| compound | space group | case | experiment | functional | remark | result |
|---|---|---|---|---|---|---|
| InTe | - | sheet | - | DFT-PBE | without LO-TO splitting | highest Γ-point phonon frequency 200 cm-1 |
| KYZr2O6 | P4/mmm | - | - | DFT-PBEsol | - | electron effective mass 0.51 mₑ |
| Hg6ZnS7 | I-4m2 | - | - | Stillinger-Weber (force field) | - | incompressibility 71 GPa |
| Sc3PbC | Pm-3m | - | - | DFT-PBE | - | direction-averaged Drude plasma frequency 2.852 eV; ρ × λ (directional average) 20.23 10⁻¹⁶ Ω m²; ν (Hill average) 0.188; polycrystalline longitudinal sound velocity 5.669 km s⁻¹; aggregate shear-wave velocity VS 3.515 km s⁻¹; Debye temperature from elastic wave velocities 432.3 K |
| stumpflite (PtSb) | - | P63/mmc symmetry prior to optimization | - | WC | - | DOS near EF (about ±0.2 eV) 0.463 states/eV per atom; average Fermi velocity 7.903 10⁵ m/s |
| HfZrO4 | P2_1/c | - | - | WC | - | calculated energy gap 3.71 eV |
| cubic Mn3Ga | Fm-3m | - | - | DFT-PBEsol | not the ground state | Debye temperature from elastic wave velocities 468.6 K |
| Eu3Mg3Sb4 | I-43d | - | - | PBE+U | - | volume 29.9 Å³/atom |
| Hf2WMoN4 | C2/m | +2.4% uniaxial strain along [010], other dimensions held | - | DFT-r2SCAN | - | mean distance to the closest neighbouring atom 2.232 Å; d_min(N–first shell) 2.220 Å; maximum first-shell N–neighbour separation r_max 2.272 Å |
| VS2 | Pa-3 | - | - | DFT-HSE06 | - | maximum site-projected spin moment 2.307 μB |
| TiTaGe2Si2 | F222 | uniaxial strain ε = -2.25% along [100] | - | DFT (LDA) | - | DOS near EF (about ±0.2 eV) 0.285 states/eV per atom |
| PtCoPd | P3m1 | - | - | EAM (force field) | - | C44 61.69 GPa; ν (Hill average) 0.366; polycrystalline longitudinal sound velocity 4.768 km s⁻¹; aggregate shear-wave velocity VS 2.190 km s⁻¹; Debye temperature from elastic wave velocities 307.5 K |
| NaCl-type SrS | - | (110)-plane biaxial strain: +3.6% | unstrained SrS (Fm-3m): band gap 4.1 eV | GW (G0W0 from PBE) | - | calculated energy gap 4.09 eV |
| B2 ZrRu | Pm-3m | at 10 GPa | ZrRu (Pm-3m) at ambient pressure: volume 17.16 Å³/atom (diffraction) | PET-OMAD-S (machine-learned potential) | - | volume 16.0 Å³/atom |
| Ta4MoN4Cl4 | P3m1 | - | - | rev-vdW-DF2 | - | volume 16.7 Å³/atom |
| WMoO6 | Pmm2 | -1.5% biaxial strain in the (001) plane | - | DFT (LDA) | - | strain energy 9.540 meV per atom; mean in-plane stress (negative in compression) -7.317 GPa |
| Ho2O2Te | P-3m1 | - | - | DFT-PBEsol | doubtful | DOS near EF (about ±0.2 eV) 1.179 states/eV per atom; spin polarization near the Fermi level -88.81 % |
| NbSe2 | - | sheet, +1.2% biaxial strain in its plane | - | WC | - | DOS near EF (about ±0.2 eV) 0.888 states/eV per atom |
| HfZrTi2O8 | Pm | uniaxial strain ε = +0.75% along [010] | - | PET-OMat-S (machine-learned potential) | - | volume 19.1 Å³/atom |
| GeSi2O6 | C222 | (001)-plane biaxial strain: -0.5% | - | DFT-PBE | - | calculated min. direct gap 4.531 eV |
| Ga2PSb | P3m1 | - | - | DFT-PBEsol | without LO-TO splitting | highest Γ-point phonon frequency 340 cm-1 |
| trigonal Se | P3_221 | pressure: 6 GPa | Se (P3121) at ambient pressure: band gap 1.79 eV | PBE+D3 | doubtful: the gap is so narrow that the bands may be crossed or inverted | calculated energy gap 0.13 eV |
| FeAs | P63/mmc | - | - | vdW-DF2 | - | magnetization M 1.23 μ_B/atom |
| Re3Ir | I4/mmm | (001)-plane biaxial strain: +2% | - | DFT-PBE | - | volume 15.1 Å³/atom |